DFT results

Compound	Space group	System	Theory	Remark	Result	lab value
trigonal AlO$_8$RbSe$_2$	No. 164	at 12 GPa	mBJ	-	calculated electronic band gap 5.71 eV	-
rhombohedral BrFN$_2$Sr$_4$	No. 166	-	HSE	-	V/N 21.7 Å3/atom	-
trigonal MoIrCuAl$_5$ intermetallic	No. 156	-	DFT-LDA	-	D(E) averaged from about 0.2 eV below to about 0.2 eV above E$_F$ 0.565 states/eV per atom	-
CoFe8Pt3	P2/m	-	HSEsol	-	V/N 13.2 Å3/atom	-
monoclinic C$_{10}$H$_{12}$N$_2$	No. 9	at 2 GPa	r²SCAN+D3(BJ)	-	V/N 7.8 Å3/atom	C10H12N2 (Cc) at ambient pressure: volume = 8.86 Å³/atom (100 K, diffraction)
InCuO	Cmme	-	GGA-PBEsol	-	longest O–neighbour distance in the first coordination sphere 1.819 angstrom	-
tetragonal Hf$_2$MoCd intermetallic	No. 123	-	HSE	doubtful: it includes the strain energy of another functional's geometry	heat of formation -0.13 eV atom⁻¹	-
Ga2NP	R3m	at 8 GPa	PET-MAD-S 1.6 (machine-learned potential)	-	V/N 14.7 Å3/atom	-